DFT results

orthorhombic calcium manganese nitride (CaMn2N2) (Immm, No. 71); r2SCAN meta-GGA; net magnetic moment: 0.00 μB/atom
hexagonal Mg3 P2 Te1 (P6322, No. 182); r²SCANh; computed least direct gap: 2.09 eV; density: 2.70 g/cm³; energy above competing phases: 220 meV/atom
tetragonal silicon(IV) sulfide (I-42d, No. 122); rev-vdW-DF2; formation energy: -0.67 eV/atom; vs measured: SiS2 (Ibam): formation enthalpy -250 kJ/mol (298 K, thermochemical tables)
cubic sodium barium tantalum oxide (NaBaTa2O6) (Fm-3m, No. 225); r2SCAN meta-GGA; volume: 13.0 Å³/atom
orthorhombic lithium magnesium indium telluride (LiMg2InTe4) (Pmn21, No. 31); r²SCAN+rVV10; formation energy: -0.88 eV/atom
trigonal As1 Ba1 H1 Mg1 (P31m, No. 157); DFT (PBE); volume: 22.4 Å³/atom
Nb3O7 (I-4m2); DFT (PBEsol); net magnetic moment: 0.00 μB/atom
Cs2Li5Zn2Cl11 (C2); r2SCAN meta-GGA; density: 2.50 g/cm³; energy above competing phases: 60 meV/atom; cohesive energy: 3.20 eV/atom
gamma-lithium iron dioxide; r2SCAN meta-GGA; computed band gap: 1.51 eV
trigonal sodium hexachloromolybdate(III) (P-31c, No. 163); DFT (PBE); net magnetic moment: 0.00 μB/atom
La13Rh4Sb9Te4 (R3); DFT (PBEsol); volume: 30.5 Å³/atom
L1₁-ordered PtCu; r2SCAN meta-GGA; net magnetic moment: 0.00 μB/atom